Computed values

Formula & Symmetry & Case & Theory & Remark & Result & observed \\
\hline
monoclinic Sr$_{2}$LaYAg$_{2}$Se$_{6}$ & Cm, #8 & - & r²SCAN-L & - & calculated energy gap 1.03 eV & - \\
rhombohedral Ca$_{4}$N$_{2}$HI & R$\bar{3}$m, #166 & - & DFT-PBEsol & without LO-TO splitting & top zone-centre optical mode 775 cm-1 & - \\
tetragonal Zr$_{2}$TiNbGe$_{2}$ & P$\bar{4}$m2, #115 & - & PET-OMat-S (machine-learned potential) & - & softest optical mode frequency at q = 0 (negative if unstable) 115.6 cm-1 & - \\
tetragonal Cs$_{2}$CaH$_{2}$F$_{2}$ & I4/mmm, #139 & - & hybrid DFT (HSE06) & - & softest optical mode frequency at q = 0 (negative if unstable) 50.00 cm-1 & - \\
trigonal HfNbInC & P$\bar{3}$m1, #164 & - & r²SCAN+SOC & - & DOS within ~0.2 eV of E$_{F}$ 0.263 states/eV per atom & - \\
tetragonal Pt$_{8}$Sn & I4/mmm, #139 & - & PET-OMat-S (machine-learned potential) & - & atomic volume 16.0 Å³ per atom & - \\
tetragonal Ta$_{2}$VMo$_{3}$ & P4/mmm, #123 & - & DFT (LDA) & - & DOS within ~0.2 eV of E$_{F}$ 0.698 states/eV per atom & - \\
cubic Nb$_{2}$MoAu & Fm$\bar{3}$m, #225 & - & DFT-PBEsol & without LO-TO splitting & top zone-centre optical mode 202 cm-1 & - \\
rhombohedral ZnIn$_{2}$SnO$_{6}$ & R3, #146 & - & r²SCAN+rVV10 & - & hole eff. mass (directional harmonic avg.) 2.021 m_0 & - \\
chalcopyrite ZnSiN$_{2}$ & - & - & DFT (LDA) & - & calculated energy gap 3.25 eV & - \\
hexagonal NbSnS$_{2}$Se$_{2}$ & P$\bar{6}$m2, #187 & under 0.5 GPa & TASK & - & DOS within ~0.2 eV of E$_{F}$ 0.612 states/eV per atom & - \\
rhombohedral Sc$_{2}$GeS & R$\bar{3}$m, #166 & - & DFT-PBEsol & without LO-TO splitting & top zone-centre optical mode 304 cm-1 & - \\
tetragonal SrAuSn & P4/nmm, #129 & - & DFT-PBEsol & - & DOS within ~0.2 eV of E$_{F}$ 0.575 states/eV per atom; isotropic shear modulus μ (Hill approximation) 19.33 GPa; E$_{VRH}$ 50.86 GPa; elastic stiffness c11 80.44 GPa; elastic stiffness c12 20.36 GPa; elastic stiffness c13 34.48 GPa & - \\
cubic MoZn$_{4}$ & Im$\bar{3}$m, #229 & - & DFT (LDA) & - & atomic volume 19.2 Å³ per atom & - \\
trigonal InAl$_{3}$P$_{3}$Bi & P3m1, #156 & under 3 GPa & DFT (LDA) & - & atomic volume 22.6 Å³ per atom & - \\
wurtzite InP & P6$_{3}$mc, #186 & - & B3PW91 & - & calculated energy gap 1.64 eV & InP (P63mc): band gap = 1.42 eV (nanostructure, 300 K, photoluminescence) \\
SrCaWMoO8 & I-4 & - & DFT-PBEsol & - & calculated energy gap 3.69 eV & - \\
Sb4S3SeTe2 & R3m & - & DFT (LDA) & doubtful: it includes the strain energy of another functional's geometry & enthalpy of formation -0.22 eV atom⁻¹ & - \\
tetragonal In$_{2}$AlGaTe$_{4}$ & I$\bar{4}$2m, #121 & - & PET-MAD-S 1.6 (machine-learned potential) & - & enthalpy of formation -0.42 eV atom⁻¹ & - \\
trigonal In$_{2}$Se & P$\bar{3}$m1, #164 & - & DFT (r2SCAN) & - & a 4.135 Å; length of lattice vector c 5.550 Å; crystal density 6.234 g/cc; mean nearest-neighbour (NN) spacing 2.946 Å; minimum distance from In to its nearest neighbors 2.946 Å; distance from indium to the furthest atom in its first coordination sphere 3.180 Å & In2Se (phase not stated): density = 6.17 g/cm³ \\
KRb4CuO2Se & P4/mmm & - & DFT-PBEsol & - & electron band mass 0.50 m_0 & - \\
tetragonal Cd$_{2}$GeSe$_{4}$ & I$\bar{4}$2m, #121 & (001)-plane biaxial strain: +1.6% & DFT (LDA) & - & calculated minimum vertical band gap 1.243 eV & - \\
orthorhombic Ir$_{2}$PdZn$_{3}$ & Cmmm, #65 & - & DFT (LDA) & - & DOS within ~0.2 eV of E$_{F}$ 0.462 states/eV per atom & - \\
orthorhombic AgBiS & Pnma, #62 & fixed AgSbS cell & optB88-vdW & - & DOS within ~0.4 eV of E$_{F}$ 0.095 states/eV per atom & - \\
rhombohedral MgLu$_{2}$HfO$_{6}$ & R$\bar{3}$, #148 & fixed MgLa$_{2}$HfO$_{6}$ cell & r²SCAN-L & - & calculated minimum vertical band gap 3.983 eV & - \\
trigonal V$_{6}$CO$_{2}$ & P$\bar{3}$1m, #162 & fixed Ti$_{6}$CO$_{2}$ cell & DFT-PBEsol & doubtful & electrical resistivity at 300 K 83.9 uOhm cm & - \\
trigonal HfMoCN & P31m, #157 & - & r²SCAN+SOC & - & DOS within ~0.4 eV of E$_{F}$ 0.412 states/eV per atom & - \\
tetragonal NaCdP & P4/nmm, #129 & - & hybrid DFT (HSE06) & - & atomic volume 22.2 Å³ per atom & - \\
tetragonal AuSb & I4/mmm, #139 & - & LAK & doubtful: it includes the strain energy of another functional's geometry & enthalpy of formation 0.05 eV atom⁻¹ & - \\
monoclinic Bi$_{3}$AsS$_{2}$Se$_{4}$ & Cm, #8 & - & HSE06+D3(BJ) & - & calculated energy gap 0.58 eV & - \\
orthorhombic YAgTeSe & Cmm2, #35 & - & DFT (r2SCAN) & doubtful & low-frequency dielectric constant 18.5 & - \\
Pb6SSe4Te & P3m1 & - & DFT-PBEsol & - & crystal density 8.285 g/cc; mean nearest-neighbour (NN) spacing 3.042 Å; a 4.330 Å; length of lattice vector c 21.22 Å; average distance from the Pb site to its first coordination shell 3.051 Å & - \\